crystal; space group; theory; mean atomic volume [Å³ per atom]; experiment
Zr3GaC2Bi; P3m1; DFT (r2SCAN); 17.8; -
CuMg20MnO24; P2/m; r²SCAN+U; 9.6; -
Zn5NiS5; I-4; hybrid DFT (HSE06); 18.3; -
TaCo4Al3; I4/mmm; DFT (r2SCAN); 12.2; -
AgBi2TaTe2O10; P-1; hybrid DFT (HSE06); 16.9; -
Zr3Pd4P3; Pnma; DFT (r2SCAN); 15.8; volume 15.64 Å³/atom (295 K, diffraction)
Co2ZnB2; Cmmm; DFT (r2SCAN); 9.0; -
Lu2NiSb2; I-42d; r²SCAN+rVV10; 23.1; -
Sr2Pd2Sb; Immm; DFT (r2SCAN); 25.2; -
RaCa7W7MoO32; C2; r²SCANh; 13.5; -
Ni8Ag5ZnIn16; P3m1; DFT (r2SCAN); 18.6; -
ZnBe3Te4; P6_3mc; r²SCAN+rVV10; 23.8; -
antifluorite dipotassium oxide; Fm-3m; r²SCAN+rVV10; 21.1; volume 22.22 Å³/atom (diffraction)
Ga9Sb7Se9; P3m1; r²SCAN+D4; 28.3; -
TiCoAs; Pnma; DFT (r2SCAN); 13.3; -
CrNiB3; Cmcm; DFT (r2SCAN); 7.8; -
NaLiBi2Te2Se2; R-3m; r²SCAN+rVV10; 27.9; -
Cs3VS4; Pnma; DFT (r2SCAN); 34.8; volume 33.38 Å³/atom (153 K, diffraction)
LiGdSiO4; Pnma; DFT (r2SCAN); 12.2; -
Cs2HfI4Cl2; I4/mmm; r²SCAN+rVV10; 39.6; -
MgTi3N4; Pm-3m; OFR2; 9.4; -
Na2Hf6P3Te6; P-31m; r²SCAN+rVV10; 24.6; -
MgHf2ZnAl8; Imm2; DFT (r2SCAN); 16.8; -
NaLiGe; R-3m; r²SCAN+rVV10; 21.1; -
Cu3GeS4; I-42m; DFT (r2SCAN); 18.0; Cu3GeS4 (C2/c): volume 28.57 Å³/atom (296 K, diffraction)
La10Bi8O27; P1; DFT (r2SCAN); 18.2; -
Ti2CdN; C2/m; DFT (r2SCAN); 14.2; -
CdNiF6; R-3; r²SCAN+rVV10; 11.9; -
KCuSnSe3; C2/c; r²SCAN+rVV10; 27.4; -
ZrSe2 (zirconium diselenide); Cmcm; r²SCAN+rVV10; 26.8; -
CaOs2Ge2; I4/mmm; DFT (PBEsol); 17.8; -
K40Cu7SbO16Se8; Fmm2; HSEsol; 26.6; -